Simulation summary

IrCo2NiGe4 in P4/mmm, tetragonal
functional: PET-OMat-S (machine-learned potential)
modulus of rigidity (Hill average): 9.75 GPa
modulus of elasticity (Hill average): 28.59 GPa
elastic modulus C11: 196.5 GPa
elastic modulus C12: 91.58 GPa
elastic modulus C13: 128.1 GPa
elastic modulus C33: 173.0 GPa

MnCoPd3Ni3 in P-4m2
functional: PET-OMat-S (machine-learned potential)
modulus of rigidity (Hill average): 69.40 GPa
modulus of elasticity (Hill average): 181.1 GPa
elastic modulus C11: 206.3 GPa
elastic modulus C12: 139.6 GPa
elastic modulus C13: 121.0 GPa
elastic modulus C33: 218.2 GPa

BaSrTi2O6 in Fm-3m
functional: MACE-MPA-0+D3(BJ) (machine-learned potential)
modulus of rigidity (Hill average): 113.7 GPa
modulus of elasticity (Hill average): 282.2 GPa
elastic modulus C11: 318.4 GPa
elastic modulus C12: 112.7 GPa
elastic modulus C44: 121.7 GPa
VRH Poisson's ratio: 0.240

LaAgSe2 in P212121
functional: PET-OMat-S+D3(BJ) (machine-learned potential)
modulus of rigidity (Hill average): 19.29 GPa
modulus of elasticity (Hill average): 51.16 GPa
VRH Poisson's ratio: 0.326
polycrystalline longitudinal sound velocity: 3.441 km/s
polycrystalline transverse sound velocity: 1.748 km/s
Debye temperature from elastic constants: 195.3 K

LaZrTaO6 in P312, trigonal
functional: PET-OMat-S (machine-learned potential)
modulus of rigidity (Hill average): 53.71 GPa
modulus of elasticity (Hill average): 141.9 GPa
elastic modulus C11: 256.4 GPa
elastic modulus C12: 129.5 GPa
elastic modulus C13: 87.31 GPa
elastic modulus C33: 143.8 GPa

Mn4CoPtNi2 in P4mm, tetragonal
functional: PET-OMat-S (machine-learned potential)
modulus of rigidity (Hill average): 57.87 GPa
modulus of elasticity (Hill average): 154.9 GPa
elastic modulus C11: 197.0 GPa
elastic modulus C12: 124.1 GPa
elastic modulus C13: 151.3 GPa
elastic modulus C33: 196.8 GPa

ordered Ge0.5Si0.5O2 in C2221, orthorhombic
functional: DFT-r2SCAN
modulus of rigidity (Hill average): 32.73 GPa
modulus of elasticity (Hill average): 62.72 GPa

Ti2TaMoSi4 in Pmm2, orthorhombic
functional: PET-OMat-S (machine-learned potential)
modulus of rigidity (Hill average): 63.38 GPa
modulus of elasticity (Hill average): 167.7 GPa
VRH Poisson's ratio: 0.323
polycrystalline longitudinal sound velocity: 6.026 km/s
polycrystalline transverse sound velocity: 3.080 km/s
Debye temperature from elastic constants: 415.9 K

Fe2Pt3Pd3 in P4mm, tetragonal
functional: EAM (force field)
modulus of rigidity (Hill average): 70.41 GPa
modulus of elasticity (Hill average): 191.7 GPa
elastic modulus C11: 291.0 GPa
elastic modulus C12: 202.6 GPa
elastic modulus C13: 200.2 GPa
elastic modulus C33: 287.3 GPa

CoNi3 in Cmmm
functional: MACE-MPA-0 (machine-learned potential)
modulus of rigidity (Hill average): 105.6 GPa
modulus of elasticity (Hill average): 272.7 GPa
VRH Poisson's ratio: 0.292
polycrystalline longitudinal sound velocity: 6.347 km/s
polycrystalline transverse sound velocity: 3.442 km/s
Debye temperature from elastic constants: 514.9 K

CoPtSi4 in R-3m, rhombohedral
functional: PET-OMat-S (machine-learned potential)
modulus of rigidity (Hill average): 41.80 GPa
modulus of elasticity (Hill average): 114.9 GPa
elastic modulus C11: 218.3 GPa
elastic modulus C12: 113.9 GPa
elastic modulus C13: 119.2 GPa
elastic modulus C33: 226.9 GPa

rock-salt PbSe in Fm-3m
functional: DFT-PBE
modulus of rigidity (Hill average): 27.25 GPa
modulus of elasticity (Hill average): 68.45 GPa
elastic modulus C11: 115.4 GPa
elastic modulus C12: 12.42 GPa
elastic modulus C44: 17.27 GPa
experiment: shear modulus = 25.3 GPa (300 K, from measured sound speeds, ultrasonic pulse-echo), Young's modulus = 65.2 GPa (300 K, from measured sound speeds, ultrasonic pulse-echo), C11 = 117.8 GPa (cubic, single crystal, 298 K), C12 = 19 GPa (cubic), C44 = 15.9 GPa (300 K)

CuPt-ordered GaP0.5As0.5
functional: DFT-PBEsol
modulus of rigidity (Hill average): 48.04 GPa
modulus of elasticity (Hill average): 119.2 GPa
elastic modulus C11: 148.9 GPa
elastic modulus C12: 44.95 GPa
elastic modulus C13: 35.97 GPa

TiNiAl2 in Fm-3m, cubic
functional: DFT-r2SCAN
remark: doubtful
modulus of rigidity (Hill average): 22.77 GPa
modulus of elasticity (Hill average): 64.56 GPa
elastic modulus C11: 134.1 GPa
elastic modulus C12: 128.8 GPa
elastic modulus C44: 63.69 GPa
VRH Poisson's ratio: 0.418

Sc4YN5 in R-3m
functional: PET-MAD-S 1.6 (machine-learned potential)
modulus of rigidity (Hill average): 153.8 GPa
modulus of elasticity (Hill average): 359.4 GPa
elastic modulus C11: 380.4 GPa
elastic modulus C12: 81.23 GPa
elastic modulus C13: 75.68 GPa
elastic modulus C33: 401.2 GPa

cubic double perovskite Sr2MgWO6
functional: MACE-MPA-0 (machine-learned potential)
modulus of rigidity (Hill average): 79.01 GPa
modulus of elasticity (Hill average): 196.8 GPa
elastic modulus C11: 224.6 GPa
elastic modulus C12: 80.82 GPa
elastic modulus C44: 84.13 GPa